First-principles data

Experiment gives unstrained HfO2 (P21/c) a highest zone-centre phonon of 773 cm⁻¹ (Raman scattering). At the GGA-PBEsol level, monoclinic HfO2 [P21/c] (+2% uniaxial strain along [001]) (remark: without LO-TO splitting) shows a highest zone-center phonon frequency of 769 cm-1.

According to GGA-PBEsol, CuGaC4N4 [P-43m] (-0.75% uniaxial strain along [111]) (remark: without LO-TO splitting) has a highest zone-center phonon frequency of 2238 cm-1.

At the r²SCAN level, Ag2Al2STeSe2 [C2] (remark: without LO-TO splitting) shows a highest zone-center phonon frequency of 412 cm-1.

According to r²SCAN+D3(BJ)-ATM, tetragonal Y2SiMoO8 [I-4, no. 82] (remark: without LO-TO splitting) has a highest zone-center phonon frequency of 899 cm-1.

According to HSE, tetragonal RbCl2F [P4/mmm, no. 123] (uniaxially strained by +1% along [100], zero transverse strain) (remark: without LO-TO splitting) has a highest zone-center phonon frequency of 496 cm-1.

As measured, MoSSe (Janus 2H-type monolayer, P3m1) has a highest zone-centre phonon of 441 cm⁻¹ (monolayer, 298 K, Raman). At the r²SCAN+D3(BJ) level, 3R-MoSSe (P = 6 GPa) (remark: without LO-TO splitting) shows a highest zone-center phonon frequency of 455 cm-1.

At the MACE-MPA-0 (machine-learned potential) level, tetragonal CaNiGa6 [P4/mmm, no. 123] (remark: without LO-TO splitting) shows a highest zone-center phonon frequency of 244 cm-1.

According to HISS, orthorhombic Ca2SnO4 [Pbam, no. 55] (biaxially strained by +3% in the (001) plane) (remark: without LO-TO splitting) has a highest zone-center phonon frequency of 635 cm-1.

At the HSE level, NaAgIn2S4 [I-4] (remark: without LO-TO splitting) shows a highest zone-center phonon frequency of 335 cm-1.

According to r²SCAN, tetragonal W3Cu2 [I4/mmm, no. 139] (remark: without LO-TO splitting) has a highest zone-center phonon frequency of 213 cm-1.

At the PET-OMat-S (machine-learned potential) level, cubic NiRu [Pm-3m, no. 221] (lattice fixed to that of NiMn) (remark: without LO-TO splitting) shows a highest zone-center phonon frequency of 219 cm-1.

According to r²SCAN, monoclinic Ta2VCo2Ni [C2/m, no. 12] (remark: without LO-TO splitting) has a highest zone-center phonon frequency of 358 cm-1.

According to HSE, trigonal Sc2CH2 [P-3m1, no. 164] (remark: without LO-TO splitting) has a highest zone-center phonon frequency of 1180 cm-1.

In experiments on In2S3 (beta, I41/amd), the highest zone-centre phonon is 368 cm⁻¹ (300 K, Raman). According to MACE-MPA-0 (machine-learned potential), In2S3 [Pbcn] (remark: without LO-TO splitting) has a highest zone-center phonon frequency of 318 cm-1.

According to GGA-PBEsol, orthorhombic ordered ZnSe0.75Te0.25 [Pmm2, no. 25] (remark: without LO-TO splitting) has a highest zone-center phonon frequency of 222 cm-1.

According to PET-OMAD-S (machine-learned potential), B19 NbPt (remark: without LO-TO splitting) has a highest zone-center phonon frequency of 208 cm-1.

At the PET-OMAD-S (machine-learned potential) level, cubic ScHgZnAl [F-43m, no. 216] (remark: without LO-TO splitting) shows a highest zone-center phonon frequency of 200 cm-1.

According to PET-MAD-S 1.6 (machine-learned potential), monoclinic BaAg2SnS2Te2 [C2, no. 5] (remark: without LO-TO splitting) has a highest zone-center phonon frequency of 325 cm-1.

According to r²SCAN+D3(BJ), monoclinic ordered In0.75Ga0.25Se0.5S0.5 [Cm, no. 8] (P = 1.5 GPa) (remark: without LO-TO splitting) has a highest zone-center phonon frequency of 299 cm-1.

At the SevenNet-0 (machine-learned potential) level, cubic IrPS [P213, no. 198] (remark: without LO-TO splitting) shows a highest zone-center phonon frequency of 359 cm-1.

According to GGA-PBEsol, Cd2InBiO6 [R3] (remark: without LO-TO splitting) has a highest zone-center phonon frequency of 593 cm-1.

According to GGA-PBEsol, La2Cu2GeZn [P-6m2] (remark: without LO-TO splitting) has a highest zone-center phonon frequency of 210 cm-1.

At the GGA-PBEsol level, Rb2LaScS4 [P-3m1] (on the lattice of Rb2YScS4) (remark: without LO-TO splitting) shows a highest zone-center phonon frequency of 334 cm-1.

According to MACE-MPA-0 (machine-learned potential), tetragonal AgHg2BSe4 [I-4, no. 82] (biaxially strained by -1.6% in the (001) plane) (remark: without LO-TO splitting) has a highest zone-center phonon frequency of 491 cm-1.

According to SG4, trigonal AuAl3P4 [P3m1, no. 156] (remark: without LO-TO splitting) has a highest zone-center phonon frequency of 443 cm-1.

According to SevenNet-0 (machine-learned potential), Hf2Sn [Cmmm] (remark: without LO-TO splitting) has a highest zone-center phonon frequency of 127 cm-1.

According to PET-OMat-S (machine-learned potential), MnAgZnIn [P4mm] (-0.75% uniaxial strain along [110]) (remark: doubtful: it relaxed to a cell whose proportions differ from the given one's by over 8%; without LO-TO splitting) has a highest zone-center phonon frequency of 200 cm-1.

At the HSE level, tetragonal TaNi [P4/nmm, no. 129] (remark: without LO-TO splitting) shows a highest zone-center phonon frequency of 232 cm-1.

At the SevenNet-0 (machine-learned potential) level, orthorhombic Nb11Os [Immm, no. 71] (remark: without LO-TO splitting) shows a highest zone-center phonon frequency of 168 cm-1.

At the GGA-PBEsol level, PdGeTe [F-43m] (remark: without LO-TO splitting) shows a highest zone-center phonon frequency of 137 cm-1.

According to r²SCAN, tetragonal YTeCl [P4/nmm, no. 129] (remark: without LO-TO splitting) has a highest zone-center phonon frequency of 272 cm-1.

At the GGA-PBEsol level, tetragonal BiSO [I4/mmm, no. 139] (remark: without LO-TO splitting) shows a highest zone-center phonon frequency of 506 cm-1.